First-principles data

Q: What does RPBE give for an isolated sheet of manganese iron bromide MnFeBr4 (uniaxial strain of +4% in the sheet plane, transverse to the shortest primitive vector)?
A: The magnetic moment per atom is 1.50 μ_B/atom.

Q: What does LDA give for a sheet of ScSbSe2Te (+0.5% biaxial strain in its plane)?
A: The E_strain is 0.293 meV per atom and the average in-plane stress σ_2D (+ tensile, − compressive) is 0.474 N/m.

Q: What does GGA-PBEsol give for the silver antimonide AgSb2 [P2_1/c]?
A: The ΔH_f is 0.11 eV per atom.

Task: estimate the LDA result for intermetallic TiNbCo4 [R-3m] (remark: doubtful: it includes the strain energy of another functional's geometry).
Answer: ΔH_f -0.32 eV per atom

Task: estimate the GW (G0W0@PBE) result for SnSiO4 [Cmmm] (+1% biaxial strain in the (001) plane).
Answer: calculated energy gap 3.94 eV

Task: estimate the GGA-PBEsol result for the zirconium niobium nitride ZrNb2N3 [P-3m1].
Answer: mean density of states in a window of roughly ±0.2 eV centred on E_F 0.421 states/eV per atom

Task: estimate the SevenNet-0 (machine-learned potential) result for the strontium copper nickel arsenide SrCuNiAs2 [I-4m2] (+3% [100] uniaxial strain).
Answer: volume per atom 18.9 A^3/atom

In experiments on TiH2 (Fm-3m), the volume is 7.42 Å³/atom (diffraction).
Q: What does LDA give for δ-titanium(II) hydride [Fm-3m]?
A: The volume per atom is 6.8 A^3/atom.